DFT results

Crystal & Symmetry & Case & Theory & Remark & Result & experimental value \\
\hline
triclinic HgGaBr$_4$ & P$\bar{1}$ & - & LDA & - & calculated band gap 2.2 eV & - \\
tetragonal Pb$_2$BeSTe$_2$ & I4/mmm & - & SevenNet-0 (machine-learned potential) & - & heat of formation -0.1 eV atom⁻¹ & - \\
rhombohedral MgAgCl$_3$ & R$\bar{3}$ & - & r2SCAN+D3(BJ) & doubtful: it includes the strain energy of another functional's geometry & heat of formation -1.6 eV atom⁻¹ & - \\
rhombohedral Co$_3$Zn$_4$ & R$\bar{3}$m & - & PBEsol+SOC & doubtful: the cells may differ in a second way, such as a distortion that only some of them made, so their differences needn't come from the stated change & density of states within about 0.2 eV of the Fermi energy 1.026 states/eV per atom & - \\
Ti5Pt & Cmmm & +3% uniaxial strain along [010] & PET-MAD-S 1.6 (machine-learned potential) & - & volume per atom 17 A^3/atom & - \\
Sr2FeMoO6 & I4/mmm & - & BEEF-vdW & - & density of states within about 0.4 eV of the Fermi energy 0.207 states/eV per atom; degree of spin polarisation around E$_F$ -90.21 %; max. atomic spin moment m$_s$ 3.743 Bohr magnetons & - \\
B20 cobalt monosilicide & P2$_1$3 & +1% uniaxial deformation along [111] & r2SCAN & - & a-axis length 4.390 Å; volumetric mass density 6.832 g/cm3; mean NN distance 2.296 Å; min. Si–1NN distance 2.291 Å; first-shell Si bond distance (max.) 2.736 Å; average lateral strain -0.266 % & unstrained CoSi (B20, P213): density 6.5 g/cm³; unstrained CoSi (FeSi type (B20), P213): a = 4.44 Å \\
monoclinic Y$_2$SnTe$_4$ & Cm & - & HSE06 & - & calculated band gap 1.1 eV & - \\
Ce2HfN2S2 & I4/mmm & - & rMS-RPBEl & - & magnetic moment per atom 0.3 μB/atom & - \\
orthorhombic MnAg$_2$ & Pnma & - & PBEsol & - & heat of formation 0.2 eV atom⁻¹ & - \\
cubic Ca$_6$Cd$_2$N & Fm$\bar{3}$m & biaxial ε$_∥$ = +1%, (111) plane & MACE-MPA-0 (machine-learned potential) & - & volume per atom 29 A^3/atom & - \\
wurtzite cadmium telluride & - & [11$\bar{2}$0], [1$\bar{1}$00] shear strain component = +1.2% & vdW-DF3-opt2 & - & calculated band gap 0.5 eV & CdTe (P63mc): band gap 1.47 eV (film, UV-Vis absorption) \\
rhombohedral ordered Hg$_{0.4}$Cd$_{0.6}$S & R3m & - & r2SCAN & - & volume per atom 26 A^3/atom & - \\
FeIrO4 & I41md & - & r2SCAN & doubtful & heat of formation -1.2 eV atom⁻¹ & - \\
monoclinic Y$_4$CoIrPd & P2/m & - & HSEsol+SOC & - & volume per atom 22 A^3/atom & - \\
trigonal silver indium telluride & P3m1 & biaxial ε$_∥$ = +1.6%, (0001) plane & LDA & - & density of states within about 0.2 eV of the Fermi energy 0.176 states/eV per atom; mean magnitude of the group velocity on the Fermi surface 2.879 10⁵ m/s & - \\
trigonal InAl$_5$P$_2$As$_4$ & P3m1 & - & HSE06 & - & volume per atom 23 A^3/atom & - \\
trigonal HfSnPtSe$_6$ & P3m1 & - & rev-vdW-DF2 & - & heat of formation -0.7 eV atom⁻¹ & - \\
rhombohedral Zr$_4$SiN$_5$ & R$\bar{3}$m & - & PET-OMat-S (machine-learned potential) & - & heat of formation -1.3 eV atom⁻¹ & - \\
cubic MnPtCoSn & F$\bar{4}$3m & P = 4 GPa & PBEsol & - & density of states within about 0.2 eV of the Fermi energy 0.851 states/eV per atom; mean magnitude of the group velocity on the Fermi surface 3.105 10⁵ m/s; degree of spin polarisation around E$_F$ -55.33 %; max. atomic spin moment m$_s$ 3.588 Bohr magnetons & - \\
tetragonal MnCoSi & I4mm & - & PBEsol & - & magnetic moment per atom 0.7 μB/atom & - \\
rhombohedral FePd$_2$Au & R$\bar{3}$m & - & optPBE-vdW & - & density of states within about 0.2 eV of the Fermi energy 0.697 states/eV per atom; mean magnitude of the group velocity on the Fermi surface 4.649 10⁵ m/s; degree of spin polarisation around E$_F$ -58.24 %; max. atomic spin moment m$_s$ 3.031 Bohr magnetons & - \\
tetragonal LaRuPb & P4/nmm & - & HSE06 & - & volume per atom 26 A^3/atom & - \\
monoclinic In$_2$Ga$_2$SnO$_8$ & C2/m & - & r2SCAN & - & a-axis length 11.69 Å; length of lattice vector b 3.172 Å; c-axis lattice parameter 10.22 Å; volumetric mass density 6.442 g/cm3; mean NN distance 1.999 Å; angle β between the conventional lattice vectors a and c 123.1 degrees & - \\